- 2H-SnS2 (P-3m1): HSE06@PBE calculated E_g^dir 2.574 eV; vs experimental value: smallest direct gap 2.88 eV (CdI2 type, single crystal, forbidden direct transitions, optical absorption)
- zinc-blende SiGe, -0.5% biaxial strain in the (001) plane: DFT-LDA calculated E_g^dir 2.182 eV
- GaAlN2 (P3m1, trigonal): DFT-LDA calculated E_g^dir 2.879 eV
- La2O2Se (P-3m1), +2.25% uniaxial strain along [0001]: HSE06@PBE calculated E_g^dir 3.784 eV
- rock-salt barium selenide: HSE06@PBE calculated E_g^dir 2.941 eV; vs experimental value: smallest direct gap 3.66 eV (NaCl structure, 2 K, at X)
- rosiaite-type lead metaantimonate: HSE06@PBE calculated E_g^dir 3.479 eV
- GaBP2 (P-4m2, tetragonal), +3% biaxial strain in the (001) plane: mBJ calculated E_g^dir 1.479 eV
- marcasite-type iron diselenide (Pnnm, orthorhombic), at 6 GPa: r²SCAN calculated E_g^dir 1.371 eV
- antifluorite lithium selenide, +1.5% biaxial strain in the (001) plane: HSE06@PBE calculated E_g^dir 4.265 eV
- wurtzite boron phosphide (P63mc, hexagonal), +1% uniaxial strain along [0001]: GW (G0W0@PBE) calculated E_g^dir 3.648 eV; vs experimental value: BP (F-43m): smallest direct gap 4.25 eV (film, photo- and electroreflectance)
- wurtzite aluminum nitride (P63mc, hexagonal), -1% biaxial strain in the (0001) plane: GGA-PBE calculated E_g^dir 4.258 eV; vs experimental value: unstrained AlN (2H, P63mc): band gap 6.2 eV (300 K)
- ScN (Fm-3m), on the lattice of LuN: r²SCAN calculated E_g^dir 1.504 eV; vs experimental value: unstrained ScN (rock-salt, Fm-3m): smallest direct gap 2.1 eV
- chalcopyrite CuGaTe2 (I-42d): mBJ calculated E_g^dir 1.125 eV; vs experimental value: band gap 1.18 eV (chalcopyrite)
- 3C-SiC (F-43m), +1% biaxial strain in the (110) plane: GW (G0W0@PBEsol) calculated E_g^dir 5.451 eV; vs experimental value: unstrained SiC (cubic, F-43m): smallest direct gap 6.0 eV (300 K)
- YInN2 (R-3m, rhombohedral): GGA-PBE calculated E_g^dir 1.098 eV
- cubic BaF2 (Fm-3m), +3% uniaxial strain along [110]: HSE06@PBE calculated E_g^dir 8.897 eV; vs experimental value: unstrained BaF2 (Fm-3m): smallest direct gap 11.0 eV (far-UV reflectance)
- GeSi3 (P-4m2, tetragonal), +3% shear strain between [110] and [001]: HSE calculated E_g^dir 1.275 eV
- BNO4 (I-4, tetragonal): GGA-PBEsol (remark: doubtful) calculated E_g^dir 6.632 eV
- In2PAs (P-4m2): revTPSS calculated E_g^dir 0.185 eV
- NaTaN2 (R-3m, rhombohedral): HSE calculated E_g^dir 2.860 eV
- vacancy-ordered double perovskite cesium hexaiodotellurate, at 2 GPa: WC calculated E_g^dir 1.391 eV
- KNa2Sb (Fm-3m), at 1.5 GPa: GW (G0W0@PBE) calculated E_g^dir 1.954 eV; vs experimental value: KNa2Sb (cubic, Fm-3m): band gap 1.0 eV (p-type photocathode)
- B2PSb (R3m, rhombohedral), +3% uniaxial strain along [0001], other dimensions held: PBE0@PBE calculated E_g^dir 2.962 eV
- ZrPtGe (F-43m), +2% biaxial strain in the (111) plane: GW (G0W0@PBE) calculated E_g^dir 2.049 eV